* VMnS4 [No. 12]: r²SCAN+SOC spin part of the magnetisation 0.44 T
* Co2Mn [No. 227]: r²SCAN+SOC spin part of the magnetisation 2.37 T
* FeCo3 [Fm-3m]: r²SCAN+SOC spin part of the magnetisation 2.24 T
* GaCuFe2 [No. 123]: r²SCAN+SOC spin part of the magnetisation 1.21 T; vs measured: GaCuFe2 (F-43m): saturation moment per atom = 0.9 μB (polycrystal, 5 K, SQUID magnetometry at 5 T)
* AlCuNiMn [No. 216]: r²SCAN+SOC spin part of the magnetisation 0.98 T
* C15 Co2Hf: r²SCAN+SOC spin part of the magnetisation 0.58 T
* Mn2AgS4 [No. 227]: r²SCAN+SOC spin part of the magnetisation 0.61 T
* FeCu3S4 [No. 215]: r²SCAN+SOC spin part of the magnetisation 0.23 T
* MnTaS4 [C2/m]: r²SCAN+SOC spin part of the magnetisation 0.38 T
* Heusler Co2MnTi: r²SCAN+SOC spin part of the magnetisation 1.17 T
* Ir2CoGa [Fm-3m]: r²SCAN+SOC spin part of the magnetisation 0.57 T
* HfEuLi2F8 [No. 82]: r²SCAN+SOC spin part of the magnetisation 0.56 T
* MnCoZn [I4mm]: r²SCAN+SOC spin part of the magnetisation 1.49 T
* FeV3 [No. 225]: r²SCAN+SOC spin part of the magnetisation 0.17 T
* ZnCr4GeC2 [No. 187]: r²SCAN+SOC spin part of the magnetisation 0.07 T
* AlCo4Sc [No. 216]: r²SCAN+SOC spin part of the magnetisation 0.88 T
* ZrMn3Rh4 [Im-3m]: r²SCAN+SOC spin part of the magnetisation 1.32 T
* Ni13Co16 [No. 217]: r²SCAN+SOC spin part of the magnetisation 1.45 T
* AlFe4Ta [No. 216]: r²SCAN+SOC spin part of the magnetisation 1.15 T
* PdCo4Zr [No. 216]: r²SCAN+SOC spin part of the magnetisation 0.94 T
* BaMoP2O8 [No. 147]: r²SCAN+SOC spin part of the magnetisation 0.14 T
* Fe4TaMg [No. 216]: r²SCAN+SOC spin part of the magnetisation 1.05 T
* IrFe4Cr [No. 216]: r²SCAN+SOC spin part of the magnetisation 1.16 T
* CuCo2Sc3 [No. 123]: r²SCAN+SOC spin part of the magnetisation 0.13 T
* Co4HfMg [No. 216]: r²SCAN+SOC spin part of the magnetisation 0.78 T
* AlNiCoZr [No. 216]: r²SCAN+SOC spin part of the magnetisation 0.41 T
* ZnMnCr4Se8 [F-43m]: r²SCAN+SOC spin part of the magnetisation 0.67 T
* RuCr2V [No. 216]: r²SCAN+SOC spin part of the magnetisation 0.23 T
* Ga2RhV [No. 225]: r²SCAN+SOC spin part of the magnetisation 0.54 T
* Cr23C6-type Fe23B6: r²SCAN+SOC spin part of the magnetisation 2.22 T; vs measured: saturation magnetisation = 1.7 T (298 K)
* GaCuCoMn [No. 216]: r²SCAN+SOC spin part of the magnetisation 1.24 T
* EuMg2OsH8 [P-3m1]: r²SCAN+SOC spin part of the magnetisation 0.67 T